[r²SCAN] wolframite indium orthoniobate, +1.5% uniaxial strain along [010]: volume = 12.2 Å^3/atom [measured: unstrained InNbO4 (P2/c): volume 11.96 Å³/atom (diffraction)]
[HSE] NaLiInSbS4 [P2/m]: avg. NN distance at the In site (6 neighbors) = 2.636 angstrom
[MACE-MPA-0 (machine-learned potential)] Hf2FePb [Cmcm]: wavenumber of the lowest-lying optical phonon at the Brillouin zone centre (negative if imaginary) = 34.76 cm-1
[HSE] NiAl2Cu3 [Pmmm]: wavenumber of the lowest-lying optical phonon at the Brillouin zone centre (negative if imaginary) = 129.5 cm-1
[SevenNet-l3i5 (machine-learned potential)] FeCo3Ge [Cmcm] (remark: without LO-TO splitting): highest-frequency Γ mode without LO–TO splitting = 301 cm-1
[HSE] Ta2NbWCo8 [P-4m2]: electronic density of states near the Fermi level (within about 0.4 eV) = 0.783 states/eV per atom
[BLYP] Sc2CuInO5 [P3m1] (remark: doubtful: it includes the strain energy of another functional's geometry): ΔH_f = -2.29 eV atom⁻¹
[evGW@r²SCAN] ordered GaTe0.5Se0.5 [P-3m1], P-3m1 order with 0% unlike pairs: theoretical E_gap = 1.52 eV [measured: GaTe0.5Se0.5 (alloy, monoclinic, C2/m): band gap 1.8 eV (nanostructure, photoluminescence)]
[HSE] Pb4Sn3S7 [Imm2]: theoretical minimum direct energy gap = 0.230 eV
[SevenNet-l3i5 (machine-learned potential)] Ru2VO6 [Cmmm] (remark: doubtful: it relaxed to a cell whose proportions differ from the given one's by over 8%): volume = 10.7 Å^3/atom
[HSE12s] Rh3IrAl4 [P4/mmm], at 5 GPa: volume = 12.7 Å^3/atom
[PET-OMAD-S (machine-learned potential)] La3Cu3Bi4 [I-43d]: volume = 24.8 Å^3/atom
[r²SCAN] PbMgZnSe3 [P3m1]: theoretical E_gap = 1.37 eV
[HSE] SnCl2F [I4/mmm], at 6 GPa: theoretical minimum direct energy gap = 2.591 eV
[PBEsol+D3(BJ)] zincblende magnesium selenide [F-43m], +2.25% shear strain between [001] and [110]: CBM effective mass = 0.19 m0
[BLYP+D3] ordered Sr0.5Ca0.5Te2 [P4/nbm] (remark: doubtful: it includes the strain energy of another functional's geometry): ΔH_f = -1.19 eV atom⁻¹
[r²SCAN] SnSbO4 [I-4m2], on the lattice of SnBiO4: mean distance to the closest neighbouring atom = 2.140 angstrom, avg. NN distance at the Sb site (6 neighbors) = 2.153 angstrom
[GGA-PBEsol] ordered InP0.25As0.75 [Amm2]: K_0 = 58 GPa
[r²SCAN+rVV10] LaMo2Si2C [P4/mmm]: electronic density of states near the Fermi level (within about 0.2 eV) = 0.446 states/eV per atom
[LDA] NbTe2 (niobium(IV) telluride) [P-6m2]: theoretical E_gap = 0.00 eV [measured: NbTe2 (phase not stated): band gap 0 eV (metallic, no gap)]
[PBEsol+DMFT] FeBi6O12 [R-3]: maximum dynamically screened moment of a d shell in the paramagnetic state = 3.026 Bohr magnetons, highest instantaneous on-site magnetic moment of the d electrons = 3.287 Bohr magnetons
[GGA-PBEsol] PdNi2 [P-3m1], -0.75% biaxial strain in the (0001) plane: lattice strain perpendicular to the (0001) planes = 0.550 %
[PBEsol+SOC] ordered Sn0.5Ge2.5Pb [Pmm2] (remark: doubtful: it includes the strain energy of another functional's geometry): ΔH_f = 0.18 eV atom⁻¹
[PET-OMat-S (machine-learned potential)] Cr3Te4 [R-3], on the lattice of Mo3Te4: Voigt–Reuss–Hill shear modulus = 14.34 GPa, Young's modulus E in the Hill approximation = 33.40 GPa, C11 = 36.28 GPa, C12 = 4.31 GPa, C13 = 7.91 GPa, C33 = 36.83 GPa